{"compound": "tetragonal SnMg2PF3", "space_group": "P4/mmm, no. 123", "method": "SevenNet-l3i5 (machine-learned potential)", "shear modulus (VRH average) [GPa]": 31.83, "Young's modulus (Voigt–Reuss–Hill average) [GPa]": 81.85, "c11 [GPa]": 140.5, "c12 [GPa]": 24.47, "c13 [GPa]": 27.70, "c33 [GPa]": 132.4}
{"compound": "wurtzite gallium(III) arsenide", "method": "GGA-PBEsol", "shear modulus (VRH average) [GPa]": 40.15, "Young's modulus (Voigt–Reuss–Hill average) [GPa]": 100.1, "energy relative to zinc blende [meV atom⁻¹]": 12.30, "ν_H": 0.246, "hardness (Vickers, empirical estimate) [GPa]": 6.063, "lab value": "GaAs (F-43m): shear modulus = 46.6 GPa, Young's modulus = 117 GPa, Poisson's ratio = 0.24; GaAs (zinc blende, F-43m): microindentation hardness = 721 kgf/mm² (20 g load, PMT-3 microhardness tester)"}
{"compound": "orthorhombic Ni6PtFe", "space_group": "Pmm2, no. 25", "method": "EAM (force field)", "shear modulus (VRH average) [GPa]": 65.05, "Young's modulus (Voigt–Reuss–Hill average) [GPa]": 174.1}
{"compound": "trigonal lithium indium sulfide", "space_group": "P3m1, no. 156", "method": "MACE-MPA-0 (machine-learned potential)", "shear modulus (VRH average) [GPa]": 14.98, "Young's modulus (Voigt–Reuss–Hill average) [GPa]": 39.23, "c11 [GPa]": 63.13, "c12 [GPa]": 33.83, "c13 [GPa]": 15.99, "c33 [GPa]": 55.14}
{"compound": "Al3P2As", "space_group": "P3m1", "method": "PET-OMAD-S (machine-learned potential)", "shear modulus (VRH average) [GPa]": 39.86, "Young's modulus (Voigt–Reuss–Hill average) [GPa]": 102.2, "c11 [GPa]": 140.2, "c12 [GPa]": 52.63, "c13 [GPa]": 42.37, "c33 [GPa]": 147.5}
{"compound": "hexagonal tripotassium antimonide", "method": "PET-OMAD-S+D3(BJ) (machine-learned potential)", "shear modulus (VRH average) [GPa]": 8.18, "Young's modulus (Voigt–Reuss–Hill average) [GPa]": 20.62, "c11 [GPa]": 29.91, "c12 [GPa]": 11.64, "c13 [GPa]": 3.45, "c33 [GPa]": 32.63}
{"compound": "4H-Ge", "space_group": "P63/mmc", "system": "started as P63/mmc", "method": "Tersoff (force field)", "shear modulus (VRH average) [GPa]": 58.07, "Young's modulus (Voigt–Reuss–Hill average) [GPa]": 138.8, "c11 [GPa]": 156.7, "c12 [GPa]": 39.44, "c13 [GPa]": 31.26, "c33 [GPa]": 164.9, "lab value": "Ge (Fd-3m): shear modulus = 54.5 GPa (isotropic aggregate from single-crystal data); Ge (diamond, Fd-3m): Young's modulus = 136 GPa (isotropic polycrystal average)"}
{"compound": "hexagonal Sn2RbAsBr2", "space_group": "P-6m2, no. 187", "method": "GGA-PBEsol", "shear modulus (VRH average) [GPa]": 12.65, "Young's modulus (Voigt–Reuss–Hill average) [GPa]": 33.42, "c11 [GPa]": 38.80, "c12 [GPa]": 23.03, "c13 [GPa]": 25.53, "c33 [GPa]": 62.24}
{"compound": "trigonal ordered Ga0.5Al0.5As", "space_group": "P3m1, no. 156", "method": "PET-MAD-S 1.6 (machine-learned potential)", "shear modulus (VRH average) [GPa]": 40.07, "Young's modulus (Voigt–Reuss–Hill average) [GPa]": 100.3, "c11 [GPa]": 126.7, "c12 [GPa]": 44.73, "c13 [GPa]": 29.12, "c33 [GPa]": 146.7}
{"compound": "HgSiNSb", "space_group": "P3m1", "method": "GGA-PBE", "shear modulus (VRH average) [GPa]": 23.90, "Young's modulus (Voigt–Reuss–Hill average) [GPa]": 63.32, "c11 [GPa]": 100.5, "c12 [GPa]": 41.10, "c13 [GPa]": 29.73, "c33 [GPa]": 143.6}
{"compound": "periclase (magnesia)", "method": "optB88-vdW", "shear modulus (VRH average) [GPa]": 126.8, "Young's modulus (Voigt–Reuss–Hill average) [GPa]": 298.0, "c11 [GPa]": 282.3, "c12 [GPa]": 87.85, "c44 [GPa]": 151.5, "lab value": "shear modulus = 131 GPa (periclase, 298 K, VRH aggregate from single-crystal moduli), Young's modulus = 300 GPa (298 K), C11 = 286 GPa (single crystal, 293 K, ultrasonic), C12 = 92 GPa (single crystal), C44 = 148 GPa (single crystal, 298 K, adiabatic)"}
{"compound": "tetragonal Zr2HfSiO8", "space_group": "I-4, no. 82", "method": "MACE-MPA-0+D3(BJ) (machine-learned potential)", "shear modulus (VRH average) [GPa]": 32.06, "Young's modulus (Voigt–Reuss–Hill average) [GPa]": 91.61, "c11 [GPa]": 330.6, "c12 [GPa]": 223.3, "c13 [GPa]": 129.1, "c33 [GPa]": 320.1}
{"compound": "orthorhombic Cu3Ni3Sb2", "space_group": "Pmm2, no. 25", "method": "PET-OMat-S (machine-learned potential)", "shear modulus (VRH average) [GPa]": 37.67, "Young's modulus (Voigt–Reuss–Hill average) [GPa]": 103.2, "ν_H": 0.370, "speed of sound (longitudinal, polycrystalline) [km/s]": 4.440, "polycrystalline shear wave velocity [km/s]": 2.018, "Debye temperature from elastic constants [K]": 283.1}
{"compound": "cubic CoZrAs", "space_group": "F-43m, no. 216", "method": "SevenNet-0 (machine-learned potential)", "shear modulus (VRH average) [GPa]": 37.51, "Young's modulus (Voigt–Reuss–Hill average) [GPa]": 103.5, "c11 [GPa]": 205.9, "c12 [GPa]": 112.7, "c44 [GPa]": 32.44, "ν_H": 0.380}
{"compound": "rhombohedral Mg3FeS8", "space_group": "R-3, no. 148", "method": "PET-OMat-S (machine-learned potential)", "shear modulus (VRH average) [GPa]": 45.87, "Young's modulus (Voigt–Reuss–Hill average) [GPa]": 115.2, "c11 [GPa]": 138.3, "c12 [GPa]": 50.45, "c13 [GPa]": 49.14, "c33 [GPa]": 135.7}
{"compound": "Ta3Zr2CrN6", "space_group": "P3m1", "method": "PET-OMat-S (machine-learned potential)", "shear modulus (VRH average) [GPa]": 138.7, "Young's modulus (Voigt–Reuss–Hill average) [GPa]": 352.4, "c11 [GPa]": 390.1, "c12 [GPa]": 129.9, "c13 [GPa]": 203.1, "c33 [GPa]": 501.2}